DFT results

Calculations on alpha-tin(II) oxide with DFT-LDA yield a DOS within ~0.4 eV of EF of 0.055 states/eV per atom and a total-energy difference E − E_Cmc21 of -144.6 meV atom⁻¹.
With MACE-MPA-0 (machine-learned potential), we obtain for Ba2TiSnO6 (P4/mmm) a lowest q = 0 optical phonon frequency ν_opt (minus sign if imaginary) of -261.1 cm-1.
Calculations on IrCo₃ (P6̄m2, no. 187) ((0001)-plane biaxial strain: -1%) with DFT (PBEsol) yield a relative change in the (0001) interplanar spacing of 0.638 %.
Calculations on cubic perovskite GeTiO₃ with DFT (PBE) yield a calculated min. direct gap of 2.149 eV.
Calculations on WSiC₂ (P6₃mc, no. 186) (under uniaxial strain of -1.5% in the [0001] direction) with DFT (PBE) yield an average Poisson strain of 0.367 %.
Calculations on GaAlBAs3 (C2221) with HSE06@PBE yield a calculated min. direct gap of 1.806 eV.
With revPBE, we obtain for fcc copper a DOS within ~0.2 eV of EF of 0.298 states/eV per atom and a ⟨vF⟩ of 11.19 10⁵ m/s.
Calculations on ordered CaHf₀.₅Zr₀.₅O₃ (P4/mmm, no. 123) with HSE03 yield a calculated energy gap of 4.77 eV.
Calculations on ordered BaZr₀.₅Ti₀.₅O₃ (Fm3̄m, no. 225) with DFT (PBEsol) (remark: without LO-TO splitting) yield a highest-frequency Γ mode without LO–TO splitting of 778 cm-1.
Calculations on MgMnSSe (Pmm2, no. 25) with DFT (PBE) (remark: not the ground state) yield a lowest q = 0 optical phonon frequency ν_opt (minus sign if imaginary) of 82.54 cm-1.
Calculations on GaAlBN₃ (P3m1, no. 156) with r2SCAN meta-GGA yield an average volume per atom of 9.3 Å³/atom.
Calculations on CdMnTe₂ (R3m, no. 160) with DFT-LDA (remark: not the ground state) yield a GH of 12.00 GPa, an E_Hill of 33.11 GPa, an elastic constant C11 of 64.95 GPa, an elastic constant C12 of 38.87 GPa, an elastic constant C13 of 34.53 GPa and an elastic constant C33 of 67.29 GPa.
With HSE06@PBE, we obtain for ZnGeO₂ (Cmc2₁, no. 36) a calculated min. direct gap of 3.099 eV.
Experimentally, CdGa2Se4 (I-4) has a volume of 25.28 Å³/atom (diffraction). With DFT (PBE), we obtain for defect chalcopyrite CdGa2Se4 (I-4) an average volume per atom of 27.0 Å³/atom.
Calculations on hafnium(III) nitride (HfN) (P6₃/mmc, no. 194) (at p = 5 GPa) with PET-OMAD-S (machine-learned potential) yield a lowest q = 0 optical phonon frequency ν_opt (minus sign if imaginary) of 129.4 cm-1.
Experimentally, SiC (cubic, F-43m) has a smallest direct gap of 6.0 eV (300 K). Calculations on 14H-SiC (P3m1) with HSE06@PBE yield a calculated min. direct gap of 3.979 eV.
Calculations on ordered Mg₂Ge₀.₅Si₀.₅O₄ (P3m1, no. 156) (under uniaxial strain of +0.8% in the [0001] direction) with DFT (PBEsol) yield an average volume per atom of 10.8 Å³/atom.
Calculations on a sheet of indium(II) sulfide (InS) with CHGNet 0.3.0 (machine-learned potential) yield a lowest q = 0 optical phonon frequency ν_opt (minus sign if imaginary) of 16.46 cm-1.
With BLYP+D3(BJ), we obtain for ordered K₀.₅Na₀.₅H (P4/mmm, no. 123) a calculated min. direct gap of 2.853 eV.
With r2SCAN meta-GGA, we obtain for CsCl-type LiAg (remark: doubtful) a ⟨vF⟩ of 9.470 10⁵ m/s.
With DFT (PBEsol), we obtain for Pd3Ni3GeSi2 (Pm) (+1.5% uniaxial strain along [100]) a DOS within ~0.2 eV of EF of 0.246 states/eV per atom, an E_strain of 1.150 meV atom⁻¹ and a stress along the uniaxial loading direction (positive for tension) of 1.810 GPa.
With r2SCAN meta-GGA, we obtain for Ni8GeSi7 (Cm) a DOS within ~0.4 eV of EF of 0.260 states/eV per atom.
Calculations on ZrSiCSn (Pmm2, no. 25) with DFT (PBE) yield a DOS within ~0.2 eV of EF of 0.683 states/eV per atom.
With LAK, we obtain for ZrCrN₂ (P3̄m1, no. 164) (remark: not the ground state) a net magnetic moment μ of 0.62 μ_B/atom.